Computed values

| formula | symmetry | case | lab value | method | remark | result |
|---|---|---|---|---|---|---|
| Sr2AuP | R3m | - | - | DFT-PBEsol | - | modulus of rigidity (Hill average) 16.80 GPa; Young's modulus (Voigt–Reuss–Hill average) 43.35 GPa; c11 58.64 GPa; c12 25.75 GPa; c13 22.38 GPa |
| Ca4Ru3IrGa2Si2 | Fmm2 | - | - | PET-MAD-S 1.6 (machine-learned potential) | - | bulk elastic modulus 47 GPa |
| Zr2TiS3H3Cl3 | Cm | - | - | r2SCAN+D3(BJ) | - | mass density 3.732 g cm⁻³; avg. NN distance r_NN 2.225 Å; lattice constant a 5.925 Å; b-axis lattice constant 10.26 Å; lattice parameter c 6.677 Å; β (conventional cell) 107.2 deg |
| TaSi2 | P4/nmm | - | TaSi2 (P6422): volume 14.47 Å³/atom (diffraction) | r2SCAN+SOC | - | V/N 15.3 Å^3/atom |
| PtB | I41/amd | lattice fixed to that of NiB | - | DFT-PBEsol | - | density of states within about 0.2 eV of the Fermi energy 0.266 states/eV per atom |
| V5Cu | Cmmm | - | - | WC | - | density of states within about 0.2 eV of the Fermi energy 1.194 states/eV per atom |
| SbAl2B2As5 | R3m | - | - | r2SCAN+D3(BJ)-ATM+SOC | - | density of states within about 0.2 eV of the Fermi energy 0.376 states/eV per atom |
| HgMoO4 | C2/c | - | - | DFT-r2SCAN | without LO-TO splitting | highest optical phonon frequency at Γ 932 cm^-1 |
| ScIr3B2 | P6/mmm | - | - | DFT-PBEsol | - | density of states within about 0.4 eV of the Fermi energy 0.430 states/eV per atom |
| RuNiAgAl2 | I4mm | +2.25% (001) biaxial strain | - | r2SCAN+rVV10 | - | strain energy E_s 10.67 meV per atom; average in-plane normal stress (+ tensile, − compressive) 5.594 GPa |
| FeCoNi2 | P4/mmm | -1% (001) biaxial strain | - | DFT-HSE06 | - | density of states within about 0.2 eV of the Fermi energy 0.310 states/eV per atom; spin polarization around the Fermi energy -48.79 %; maximum site-projected spin moment 3.356 Bohr magnetons; strain energy E_s 1.462 meV per atom; average in-plane normal stress (+ tensile, − compressive) -2.022 GPa |
| Sc2ZnAl3 | R-3m | +1.5% (0001) biaxial strain | - | DFT-PBEsol | - | V/N 17.7 Å^3/atom |
| Ba2Sb2S5 | P21/c | - | - | DFT-PBEsol | - | formation energy per atom -1.16 eV atom⁻¹ |
| HgSbO2F | P21/m | - | - | rVV10 | - | bulk elastic modulus 46 GPa |
| ordered CdSe0.125Te0.875 | P-4m2 | - | - | BLYP+D3(BJ) | - | calculated E_g (direct) 0.646 eV |
| Y3Ru2Ga | P4/mmm | - | - | PET-OMat-S (machine-learned potential) | - | c44 33.73 GPa; ν_VRH 0.316; aggregate compressional wave velocity V_P 4.379 km/s; shear sound speed (polycrystalline) 2.273 km/s; Debye temperature from elastic wave velocities 274.8 K |